At the HSE06 level, TiSn₃S₆Se₂ in C2/m, #12 (fixed HfSn₃S₆Se₂ cell) shows a computed smallest direct gap of 1.086 eV.
At the PBEsol level, CdAg in I4₁/amd, #141 (fixed AuAg cell) shows a resistivity at 300 K of 3.0 μΩ cm. Experiment gives unstrained CdAg (Pm-3m) a resistivity of 6.6 μΩ cm (298 K).
According to PET-OMat-S (machine-learned potential), Au₂In₂BiSb in P4̄m2, #115 has a formation energy of -0.12 eV per atom.
According to PET-OMAD-S (machine-learned potential), CsRbKIrBr₆ in F4̄3m, #216 has a bulk modulus of 19 GPa.
At the r²SCAN level, Hg₃Se₂Te in P3m1, #156 shows a lowest optical phonon at the zone centre (negative if imaginary) of 16.77 cm⁻¹.
At the PBEsol level, Zn₃Te₂Cl₂ in I2₁3, #199 shows a formation energy of -0.58 eV per atom.
At the HSE06 level, LaTi₂Si₂N in I4/mmm, #139 shows a formation energy of -0.63 eV per atom.
According to PBEsol, TeS in P1, #1 (-1% (001) biaxial strain) has a lattice constant a of 4.026 Å, a lattice constant b of 4.135 Å, a lattice constant c of 10.55 Å, a density of 5.141 g/cm³, a mean distance to the nearest neighbour of 2.387 Å and a shortest distance from Te to its first shell of neighbours of 2.512 Å.
According to r²SCAN, PbCl2-type calcium fluoride has a lattice constant a of 5.937 Å, a lattice constant b of 3.564 Å, a lattice constant c of 6.996 Å, a density of 3.503 g/cm³ and a mean distance to the nearest neighbour of 2.318 Å. Experiment gives it a = 6.018, b = 3.614, c = 7.023 Å (single crystal, single-crystal X-ray diffraction, on the paper's own axes). Experiment gives CaF2 (cubic, Fm-3m) a density of 3.18 g/cm³ (293 K).
At the PBEsol level, MgGeP2O8 in C2/m (+1% uniaxial strain along [001]) shows a static dielectric constant of 9.5.
At the optB88-vdW level, Nb₃Ti₄Mo in P4/mmm, #123 shows a volume of 17.0 Å³ per atom.
According to r2SCAN+D3(BJ), InGa3Te2S2 in P3m1 (+2.25% shear strain between [1-100] and [11-20]) has a mean distance to the nearest neighbour of 2.506 Å, a shortest distance from In to its first shell of neighbours of 2.607 Å and a longest distance from In to its first shell of neighbours of 2.761 Å.
At the LDA level, trinickel aluminide in Fm3̄m, #225 shows a lowest optical phonon at the zone centre (negative if imaginary) of 194.8 cm⁻¹.
At the PBEsol level, ordered Sc₀.₂₅Ga₀.₂₅Al₀.₅N in P3m1, #156 (pressurized to 3 GPa) (remark: without LO-TO splitting) shows a highest zone-center phonon frequency of 773 cm⁻¹.
At the HSE06 level, BeZnSn₂As₄ in I4̄, #82 (fixed BeCdSn₂As₄ cell) shows a computed smallest direct gap of 0.888 eV.
According to MS-PBEl, Cr₄Ru in I4/m, #87 (+2% (001) biaxial strain) has a density of states within about 0.2 eV of the Fermi level of 1.111 states/eV per atom, an energy relative to the unstrained cell of 15.24 meV/atom and a mean in-plane stress, positive in tension of 9.898 GPa.
According to r²SCAN, ordered TiSi₀.₅Ge₀.₅ in Amm2, #38 has a density of states within about 0.2 eV of the Fermi level of 0.367 states/eV per atom, a mean Fermi velocity of 2.882 10⁵ m/s, a Drude plasma energy (mean over directions) of 2.594 eV and a resistivity times mean free path, ρλ (mean over directions) of 28.61 10⁻¹⁶ Ω m².
At the MACE-MPA-0 (machine-learned potential) level, Na3In2GaO6 in P-31m (-2% uniaxial strain along [0001]) shows a volume of 12.2 Å³ per atom.
At the r²SCAN level, Sn3Ge in Fm-3m shows a density of 7.169 g/cm³, a mean distance to the nearest neighbour of 3.183 Å, a lattice constant a of 7.351 Å and a mean distance from the Sn site to its 8 nearest neighbours of 3.183 Å.
According to DD-RSH-CAM, Al8P7As in R3m has a computed smallest direct gap of 3.170 eV.
At the PBEsol level, Au₄Ni₃ in I4/mmm, #139 shows a net magnetic moment of 0.13 μB per atom.
At the WC level, TaW3B4 in Pmm2 shows a computed band gap of 0.00 eV.
At the PBEsol level, VPbO₂ in R3̄m, #166 ([112̄0] axis strained uniaxially by -2%) shows a volume of 14.2 Å³ per atom.
At the SevenNet-l3i5 (machine-learned potential) level, Ni3B in R-3c shows a bulk modulus of 192 GPa.
According to r²SCAN, wurtzite silicon carbide (-0.75% (112̄0) biaxial strain) has a strain normal to the (11-20) plane of 0.227 %.
At the r²SCAN level, sodium bismuth sulfide in R3̄m, #166 shows a static dielectric constant of 49.9.
According to HSE06, alpha-AuTi₃ in Pm3̄m, #221 (remark: without LO-TO splitting) has a highest zone-center phonon frequency of 249 cm⁻¹.
At the GFN1-xTB (tight binding) level, TiGe₃C₄ in R3m, #160 shows a lowest optical phonon at the zone centre (negative if imaginary) of 86.80 cm⁻¹.
At the LDA level, ordered Ga₀.₇₅Al₀.₂₅As₀.₅Sb₀.₅ in Pmm2, #25 (remark: without LO-TO splitting) shows a highest zone-center phonon frequency of 357 cm⁻¹.
According to PBEsol, TaWCN in Pmm2, #25 (remark: doubtful) has a resistivity at 300 K of 20.4 μΩ cm.
According to LDA, ordered PdAl₀.₇₅Ga₀.₂₅ in Im3̄m, #229 has a density of states within about 0.4 eV of the Fermi level of 0.318 states/eV per atom.
According to HSE06, CaPtAsN in P4/nmm has a formation energy of -0.59 eV per atom.